{"compound": "SrCr2O4", "space_group": "Cmcm", "method": "r²SCAN+U", "V/N [Å^3/atom]": 11.0, "lab value": "SrCr2O4 (Pmmn): volume = 12.51 Å³/atom (diffraction)"}